Task: estimate the PET-OMat-S (machine-learned potential) result for Pt3Pd3GeSi2 (space group P-62m, No. 189) (+3.6% (0001) biaxial strain).
Answer: volume 15.3 Å³ per atom

Task: estimate the PET-OMat-S (machine-learned potential) result for PtFeNi6 (space group Fm-3m, No. 225) (-0.75% (001) biaxial strain).
Answer: volume 11.5 Å³ per atom

Task: estimate the DFT-LDA result for InGaNAs (space group P3m1, No. 156).
Answer: volume 18.3 Å³ per atom

Q: What does DFT (PBEsol) give for Nb3P (space group I-42m, No. 121) (pressure: 5 GPa)?
A: The volume is 15.7 Å³ per atom.

Q: What does MACE-MPA-0 (machine-learned potential) give for Ge2InSb3Se8 (space group C222, No. 21)?
A: The volume is 26.3 Å³ per atom.

Q: What does GFN1-xTB (tight binding) give for ordered In0.25Ga0.75P (space group R3m, No. 160) (-1.5% (0001) biaxial strain)?
A: The volume is 22.7 Å³ per atom.

Q: What does DFT-LDA give for Pb3MgO4 (space group P4/mmm, No. 123)?
A: The volume is 15.9 Å³ per atom.

Task: estimate the PBE+U result for TiGeO4 (space group Cmmm, No. 65) (-2% (100) biaxial strain).
Answer: volume 10.1 Å³ per atom

Q: What does r2SCAN meta-GGA give for Ag4Cu3Al (space group Pmm2, No. 25) (+2% (100) biaxial strain)?
A: The volume is 15.2 Å³ per atom.

Q: What does DFT (PBEsol) give for CuPt-ordered In0.5Ga0.5Sb (-2.25% (0001) biaxial strain)?
A: The volume is 30.6 Å³ per atom.

As measured, CoO (Fm-3m) has a volume of 9.71 Å³/atom (diffraction).
Q: What does CHGNet 0.3.0 (machine-learned potential) give for CoO (cobalt monoxide) (space group I-4m2, No. 119) (remark: doubtful)?
A: The volume is 12.2 Å³ per atom.

Q: What does DFT (PBEsol) give for LaTiGe (space group P4/nmm, No. 129)?
A: The volume is 22.3 Å³ per atom.

Task: estimate the PET-OMat-S (machine-learned potential) result for Ga3Al2InSb6 (space group Cm, No. 8) (uniaxial strain ε = +0.8% along [100]).
Answer: volume 25.0 Å³ per atom

Q: What does DFT-LDA give for In4ScAlN6 (space group P3m1, No. 156)?
A: The volume is 14.2 Å³ per atom.

Task: estimate the DFT (PBE) result for LaPtMnGe2 (space group P4/nmm, No. 129).
Answer: volume 19.4 Å³ per atom

Q: What does rSCAN give for TiNbN2 (space group C2/m, No. 12) (uniaxial strain ε = +0.75% along [010])?
A: The volume is 10.3 Å³ per atom.

Q: What does DFT (PBEsol) give for CuZr (space group Cm, No. 8) (-1.5% (010) biaxial strain)?
A: The volume is 16.6 Å³ per atom.

In experiments on unstrained CuTlSe2 (I-42d), the volume is 24.81 Å³/atom (diffraction).
Q: What does DFT (PBEsol) give for chalcopyrite CuTlSe2 (-0.75% (001) biaxial strain)?
A: The volume is 25.0 Å³ per atom.

Task: estimate the AM05 result for ordered TaVGe0.5Si3.5 (space group Imm2, No. 44).
Answer: volume 13.7 Å³ per atom

Task: estimate the MACE-MPA-0 (machine-learned potential) result for Cu2NiAg (space group R3m, No. 160).
Answer: volume 13.4 Å³ per atom

Q: What does r2SCAN meta-GGA give for CuNi3Zn4 (space group I4/mmm, No. 139) (+0.8% (001) biaxial strain)?
A: The volume is 11.9 Å³ per atom.

Task: estimate the PET-OMAD-S (machine-learned potential) result for PbGe2C (space group P-6m2).
Answer: volume 20.6 Å³ per atom

Q: What does DFT (PBEsol) give for Rb4PBr (space group P-6m2, No. 187)?
A: The volume is 36.4 Å³ per atom.

Task: estimate the optB88-vdW result for TiNiGeSi (space group Pmn21, No. 31).
Answer: volume 14.4 Å³ per atom